DFT results

| Crystal | Space group | System | Functional | Remark | Result | measured |
|---|---|---|---|---|---|---|
| Pb2ZnH6 | I4/mmm | - | rev-vdW-DF2 | - | N(E_F) 0.147 states/eV per atom | - |
| NiCuAl | P3m1 | ε_biax = +2.4% in the (10-10) plane | DFT-PBE | - | N(E_F) 0.519 states/eV per atom; Fermi-surface average of v_F 5.099 10⁵ m/s; average in-plane stress (tensile positive) 4.884 GPa | - |
| gamma'-MoC | P63/mmc | on the lattice of MoN | DFT-PBE | doubtful | N(E_F) 0.333 states/eV per atom | - |
| A15 V3Ga | Pm-3n | under 8 GPa pressure | DFT-PBE | - | N(E_F) 2.076 states/eV per atom | - |
| Mo2ZrSe6 | - | two-dimensional crystal, lattice fixed to that of Hf2ZrSe6 | DFT-PBE | - | N(E_F) 0.359 states/eV per atom | - |
| zinc-blende TaC | - | - | DFT (LDA) | - | N(E_F) 0.357 states/eV per atom; Fermi-surface average of v_F 7.016 10⁵ m/s | - |
| ZrSiGe2 | P3m1 | - | DFT-PBE | - | N(E_F) 0.263 states/eV per atom; Fermi-surface average of v_F 1.987 10⁵ m/s | - |
| Ti4Al2CN | P-3m1 | at 2.5 GPa | DFT (LDA) | - | N(E_F) 0.488 states/eV per atom | - |
| Ti2Fe4SnC | P4/mmm | under 5 GPa pressure | DFT (LDA) | - | N(E_F) 0.221 states/eV per atom | - |
| Au7Ag | Pmmm | uniaxial strain ε = -0.75% along [001] | DFT-PBE | - | N(E_F) 0.281 states/eV per atom | - |
| rock-salt ZrN | - | uniaxial strain ε = +2% along [001] | DFT-PBE | - | N(E_F) 0.348 states/eV per atom; Fermi-surface average of v_F 9.785 10⁵ m/s; energy relative to the unstrained structure 6.698 meV atom⁻¹; σ (uniaxial, tension positive) 8.708 GPa | - |
| TiS2 | P4_2/nmc | under 4 GPa pressure | DFT-PBE | - | N(E_F) 0.021 states/eV per atom | - |
| ScCd3Ag4 | Im-3m | - | vdW-DF2 | - | N(E_F) 0.569 states/eV per atom | - |
| RuSi2 | Fm-3m | - | DFT-PBEsol | - | N(E_F) 0.834 states/eV per atom; Fermi-surface average of v_F 5.338 10⁵ m/s | - |
| VN | Fm-3m | at 9 GPa | DFT-PBE | - | N(E_F) 0.822 states/eV per atom; Fermi-surface average of v_F 4.633 10⁵ m/s | - |
| GeBiInSe4 | I-4m2 | - | DFT-PBE | - | N(E_F) 0.225 states/eV per atom | - |
| Ti4GaAl3 | Pmmm | ε_biax = +0.5% in the (010) plane | DFT (LDA) | - | N(E_F) 0.863 states/eV per atom | - |
| VTaTiC3 | P3m1 | - | DFT-PBE | - | N(E_F) 0.327 states/eV per atom | - |
| ReSSe | P-3m1 | - | DFT (LDA) | - | N(E_F) 0.614 states/eV per atom | - |
| face-centered cubic Ni | - | - | DFT-r2SCAN | - | N(E_F) 1.344 states/eV per atom; Fermi-surface average of v_F 3.515 10⁵ m/s; spin polarization around the Fermi energy -78.41 %; maximum spin magnetic moment on a single atom 0.755 μ_B | ordered moment = 0.6 μB (for Ni, reduced to saturation at 0 K) |
| Au | Fm-3m | - | DFT-r2SCAN | - | N(E_F) 0.273 states/eV per atom; Fermi-surface average of v_F 14.21 10⁵ m/s; isotropic shear modulus μ (Hill approximation) 18.75 GPa; Hill-averaged Young's modulus 54.09 GPa; elastic tensor component C11 170.7 GPa; elastic tensor component C12 148.3 GPa | shear modulus = 27.6 GPa, Young's modulus = 77 GPa (298 K, commercially pure), C11 = 186 GPa (fcc, single crystal, 298 K), C12 = 157 GPa (fcc) |
| TaVC2 | P-6m2 | under 3 GPa pressure | RPBE | - | N(E_F) 0.440 states/eV per atom; Fermi-surface average of v_F 4.076 10⁵ m/s | - |
| rutile VO2 | P4_2/mnm | - | DFT-PBEsol | - | N(E_F) 0.486 states/eV per atom; spin polarization around the Fermi energy 99.93 %; maximum spin magnetic moment on a single atom 1.187 μ_B | - |
| Zr2SiGe | Pmmm | - | DFT-PBE | - | N(E_F) 0.421 states/eV per atom | - |